Crystal, Symmetry, Case, lab value, Functional, Remark, Result
L12 Pd3Y, -, -, -, rVV10, -, magnetic moment 0.00 μB/atom
B3 BeSe, -, -, -, vdW-DF2, -, formation energy -0.85 eV/atom
manganese oxide (Mn3O4), I41/amd, -, formation enthalpy -1386.6 kJ/mol (298 K), vdW-DF-cx, -, formation energy -1.69 eV/atom
double perovskite Ba2NiO6W, -, -, "a = 8.06 Å (powder, diffraction)", PBE0, -, lattice constant a 8.065 Å
tetragonal Br5CsPb2, -, -, "bulk modulus 11.5 GPa (tetragonal layered, high-pressure diffraction)", DFT-PBEsol, -, bulk modulus 16 GPa
LaPt, Cmcm, -, "a = 3.974, b = 11.037, c = 4.558 Å (on the paper's own axes)", DFT-HSE06, -, lattice constant a 3.965 Å; lattice constant b 11.751 Å; lattice constant c 4.343 Å
lanthanum telluride (LaTe3), Cmcm, -, -, DFT-PBE, -, volume 34.5 Å³/atom
B2Bi2O7Zn, Pba2, -, -, rev-vdW-DF2, -, elastic constant C33 170 GPa; elastic constant C44 55.7 GPa; elastic constant C66 45.2 GPa
cubic SrTiO3, Pm-3m, on the r2SCAN+rVV10 structure, "electronic permittivity 5.1 (cubic perovskite, single crystal, ellipsometry)", DFT-r2SCAN, -, electronic permittivity 5.63
lanthanum boride (LaB6), Pm-3m, -, "a = 4.157 Å (single crystal, possible B vacancies, X-ray diffraction)", vdW-DF2, -, lattice constant a 4.195 Å
pyrite-type PtSb2, Pa-3, -, -, rev-vdW-DF2, -, bulk modulus 108 GPa
bismuthinite (Bi2S3), Pnma, -, -, r²SCAN-L, without LO-TO splitting, highest zone-center phonon 299 cm-1
scheelite-type BaO4W, -, -, -, revPBE+D3, -, elastic constant C33 77.9 GPa; elastic constant C44 26.7 GPa; elastic constant C66 32.1 GPa
chromium chloride (CrCl2), Pnnm, -, "formation enthalpy -395.4 kJ/mol (orthorhombic, 298 K)", DFT-PBEsol, -, formation energy -0.92 eV/atom
B2 RhGa, Pm-3m, -, "formation enthalpy -146.4 kJ/mol (powder, high-temperature direct synthesis calorimetry)", BLYP, -, formation energy -0.51 eV/atom
geikielite (MgO3Ti), -, -, "bulk modulus 161 GPa (single crystal, high-pressure single-crystal X-ray diffraction)", PBE0, -, bulk modulus 181 GPa
kyawthuite (BiO4Sb), C2/c, -, -, SCAN, -, formation energy -1.40 eV/atom
Ba2HgS5, Pnma, -, "volume 27.67 Å³/atom (293 K, diffraction)", PBE+D3, -, volume 27.1 Å³/atom
BaIrO3, Pm-3m, -, a = 4.101 Å (diffraction), DFT-PBEsol, -, lattice constant a 4.000 Å
Bi3ClO4, C2/c, -, -, r²SCAN+rVV10, -, calculated least direct gap 2.97 eV
rutile-type F2Mn, -, -, "ordered moment 5.12 μB (for Mn, neutron powder diffraction)", DFT-PBE, -, spin moment of Mn 4.18 μB
FeAl2O4, Fd-3m, -, "formation enthalpy -1947.7 kJ/mol (hercynite, 298 K)", HSEsol, -, formation energy -2.80 eV/atom
BeTe, F-43m, -, bulk modulus 66.8 GPa, "PET-OMAD, Reuss's bound at 300 K, on a structure that the potential relaxed and DFT didn't", -, bulk modulus 56 GPa
aluminum iodide (AlI3), P21/c, -, -, optB86b-vdW, -, calculated least direct gap 2.94 eV